DFT results

Crystal, Symmetry, Case, Functional, Remark, Calculated band gap [eV], expt.
CdZnSeTe, "P3m1, No. 156", +2.25% (11-20) biaxial strain, HSE06, -, 1.30, -
SnSi3C4, "P-43m, No. 215", at 4 GPa, HSE06@PBE, -, 2.55, -
Ta3NbO10, "Pm, No. 6", "under biaxial strain of -3.6% in the (001) plane, other dimensions fixed", PBE0@PBE, -, 4.73, -
Rb2SnI6, Fm-3m, -, LDA, -, 0.00, -
spinel cobalt ferrite, "Fd-3m, No. 227", -, optB88-vdW, -, 0.00, -
PbAl2ZrO6, "P4/mmm, No. 123", -, GW (G0W0@PBE), -, 3.08, -
MgZn3O4, "Amm2, No. 38", "ε_[100] = +2%, uniaxial", PBE0@PBE, -, 3.81, "Mg0.25Zn0.75O (alloy, wurtzite, P63mc): band gap = 3.8 eV (film, 300 K, optical absorption)"
W3O, "P-31c, No. 163", -, PBE, -, 0.00, -
SnGeSi14, "P-42m, No. 111", -, LDA, -, 0.24, -
Hf2S3O, P21, -1.2% biaxial strain in the (001) plane, PBE, -, 1.33, -
Mg2SSe, "P-4m2, No. 115", "+1% strain along [110], no Poisson relaxation", vdW-DF2, -, 2.65, -
SiC, P63/mmc, -1% uniaxial strain along [11-20], PBE, -, 0.00, "unstrained SiC (4H, P63mc): band gap = 3.26 eV (below 5 K)"
double perovskite MgLa2TiO6, -, -, HSE06, -, 4.83, -
GaAlO3, "Cm, No. 8", -, PBE0@PBE, -, 5.71, "GaAlO3 (alloy, R-3c): band gap = 6.45 eV (film, XPS energy-loss onset)"
AlTiGeN, "P-6m2, No. 187", at 3 GPa, LDA, -, 0.00, -
Cd3SeTe2, "I-4m2, No. 119", -, r²SCAN, -, 1.06, -
Ga4As3Sb, "R3m, No. 160", -, PBEsol, -, 0.00, "GaAs0.75Sb0.25 (alloy, F-43m): band gap = 1.08 eV (film, 300 K, photoemission)"
HfZrN2, "P-3m1, No. 164", "+1.5% strain along [11-20], no Poisson relaxation", r²SCAN, -, 0.00, -
MgAl2O4 spinel, Fd-3m, -, PBE, -, 5.27, -
In2Ga2SeTe3, Fmm2, -, PBE, doubtful: the gap is so narrow that the bands may be crossed or inverted, 0.13, -
fluorite-type silica, -, -, rev-vdW-DF2, -, 1.87, "SiO2 (amorphous, fused silica): band gap = 9.0 eV (298 K)"
Pb2TiMnO6, "P4/mmm, No. 123", -2% (001) biaxial strain, PBE, -, 0.00, -
Sr2Ti2O3Se3, "Cmmm, No. 65", at 4.5 GPa, PBE, -, 0.00, -
SnSSe, -, "sheet, +0.8% biaxial strain in its plane", HSE06, -, 1.78, -
Cd2NF, R-3m, +1% uniaxial strain along [0001], r²SCAN, -, 0.00, "unstrained Cd2NF (alloy, Fm-3m): optical gap = 2.48 eV (298 K, UV-vis diffuse reflectance)"
MgZnO2, "P3m1, No. 156", "ε_[0001] = +2%, uniaxial", mBJ, -, 3.31, "MgZnO2 (alloy, P63mc): band gap = 4.5 eV (film)"
LiTaRu2, "Fm-3m, No. 225", -, PBE, -, 0.00, -
WTe2 (tungsten ditelluride), -, 2D sheet, PW91, -, 1.05, -
In3P2As, "P3m1, No. 156", -, GW (G0W0@PBE), -, 0.67, -
FeNi2O4, "Fd-3m, No. 227", "under biaxial strain of -2.25% in the (001) plane, other dimensions fixed", revPBE, doubtful, 0.00, -
SnSi2O6, "C2, No. 5", -2.25% (001) biaxial strain, HSE06@PBE, -, 5.23, -
Ge3Si3N8, "Pm, No. 6", -, PBE+D3, -, 2.95, -